First-principles data

monoclinic In₃GaP₂Sb₂ (space group C2/m), in the In₃GaAs₂Sb₂ lattice by PET-OMat-S (machine-learned potential) (remark: without LO-TO splitting) -> highest zone-center phonon frequency 177 cm-1
AlIn3P2AsSb (space group P1), +1% uniaxial strain along [010] by r²SCAN (remark: without LO-TO splitting) -> highest zone-center phonon frequency 403 cm-1
monoclinic La₆AsPSe₄ (space group C2/m) by r²SCAN (remark: without LO-TO splitting) -> highest zone-center phonon frequency 251 cm-1
YBiOS2 (space group Ima2) by PBEsol (remark: without LO-TO splitting) -> highest zone-center phonon frequency 523 cm-1
SiP (space group P-3m1), +1% biaxial strain in the (0001) plane by rev-vdW-DF2 (remark: without LO-TO splitting) -> highest zone-center phonon frequency 538 cm-1; vs observed: unstrained SiP (Cmc21): highest zone-centre phonon 554 cm⁻¹ (polarised Raman)
orthorhombic In₅P₄Sb (space group Imm2), -2.4% equibiaxial strain in (100) by r²SCAN (remark: without LO-TO splitting) -> highest zone-center phonon frequency 346 cm-1
tetragonal Ba₂VO₄ (space group I4/mmm) by HSE03 (remark: without LO-TO splitting) -> highest zone-center phonon frequency 585 cm-1
orthorhombic BeMg₃Se₂Te₂ (space group Pmm2) by HSE06 (remark: without LO-TO splitting) -> highest zone-center phonon frequency 463 cm-1
orthorhombic BaAgAuGa₂ (space group Imm2) by PET-OMat-S (machine-learned potential) (remark: without LO-TO splitting) -> highest zone-center phonon frequency 170 cm-1
CsRbSr2As2 (space group P4mm) by r²SCAN (remark: without LO-TO splitting) -> highest zone-center phonon frequency 156 cm-1
HfCu (space group Pmma) by PET-OMAD-S (machine-learned potential) (remark: doubtful; without LO-TO splitting) -> highest zone-center phonon frequency 162 cm-1
tetragonal Hg₈SeTe₇ (space group P-4m2) by r²SCAN (remark: without LO-TO splitting) -> highest zone-center phonon frequency 148 cm-1
rhombohedral Si₄GeSn₃ (space group R3m), -2% equibiaxial strain in (0001) by r²SCAN (remark: without LO-TO splitting) -> highest zone-center phonon frequency 450 cm-1
cubic RbRaF₆ (space group Pm-3), -1% strain applied along the [001] axis by PBEsol (remark: without LO-TO splitting) -> highest zone-center phonon frequency 328 cm-1
trigonal TaNb₄CN₄ (space group P3m1) by PBEsol (remark: without LO-TO splitting) -> highest zone-center phonon frequency 685 cm-1
cubic Zr₃N₄, -2% equibiaxial strain in (001) by HSE06 (remark: without LO-TO splitting) -> highest zone-center phonon frequency 707 cm-1
orthorhombic Ti₈PbGe₃ (space group Imm2), under an applied pressure of 5 GPa by r²SCAN (remark: without LO-TO splitting) -> highest zone-center phonon frequency 327 cm-1
tetragonal Zn₂Cu (space group P4/nmm) by PET-OMat-S (machine-learned potential) (remark: without LO-TO splitting) -> highest zone-center phonon frequency 209 cm-1
trigonal Cs₃AgMoWO₈ (space group P3m1), in the Cs₃NaMoWO₈ lattice by PET-OMat-S (machine-learned potential) (remark: without LO-TO splitting) -> highest zone-center phonon frequency 873 cm-1
cubic NbRu₂Al (space group Fm-3m), +1.6% strain along the [001] axis, no transverse cell relaxation by SevenNet-0 (machine-learned potential) (remark: without LO-TO splitting) -> highest zone-center phonon frequency 255 cm-1
monoclinic Pb₂SiGe₂ (space group Cm), in the Sn₂SiGe₂ lattice by r²SCAN (remark: without LO-TO splitting) -> highest zone-center phonon frequency 390 cm-1
tetragonal La₄Ag₃Zn (space group P4/mmm) by HSE06 (remark: without LO-TO splitting) -> highest zone-center phonon frequency 117 cm-1
orthorhombic Ga₆PAs₅ (space group C222) by PBEsol (remark: without LO-TO splitting) -> highest zone-center phonon frequency 345 cm-1
rhombohedral La₃C (space group R-3m) by PBEsol (remark: without LO-TO splitting) -> highest zone-center phonon frequency 331 cm-1
trigonal W₃VSi₂C₆ (space group P3m1) by r²SCAN (remark: without LO-TO splitting) -> highest zone-center phonon frequency 771 cm-1
monoclinic LiHgI₃ (space group C2/m) by HSE06+D3(BJ) (remark: without LO-TO splitting) -> highest zone-center phonon frequency 265 cm-1
trigonal Sr₂NH (space group P-3m1), in the Ba₂NH lattice by HSE06 (remark: without LO-TO splitting) -> highest zone-center phonon frequency 573 cm-1
orthorhombic Ag₂O₃ (space group Fdd2), +1.5% strain applied along the [001] axis by r²SCAN (remark: without LO-TO splitting) -> highest zone-center phonon frequency 578 cm-1
monoclinic Cs₅F₄Cl (space group C2/m), sheared by +1.12% between the [100] and [010] axes by r²SCAN (remark: without LO-TO splitting) -> highest zone-center phonon frequency 200 cm-1
tetragonal Hg₄SSe₂Te (space group P-4m2), in the Cd₄SSe₂Te lattice by PBEsol+U+SOC (remark: without LO-TO splitting) -> highest zone-center phonon frequency 229 cm-1
trigonal Ba₃OS₂ (space group P-3m1), +1.6% strain applied along the [1-100] axis by HSE06 (remark: without LO-TO splitting) -> highest zone-center phonon frequency 302 cm-1
tetragonal BaAg₂Se₂ (space group I4₁/amd) by HSE06 (remark: without LO-TO splitting) -> highest zone-center phonon frequency 239 cm-1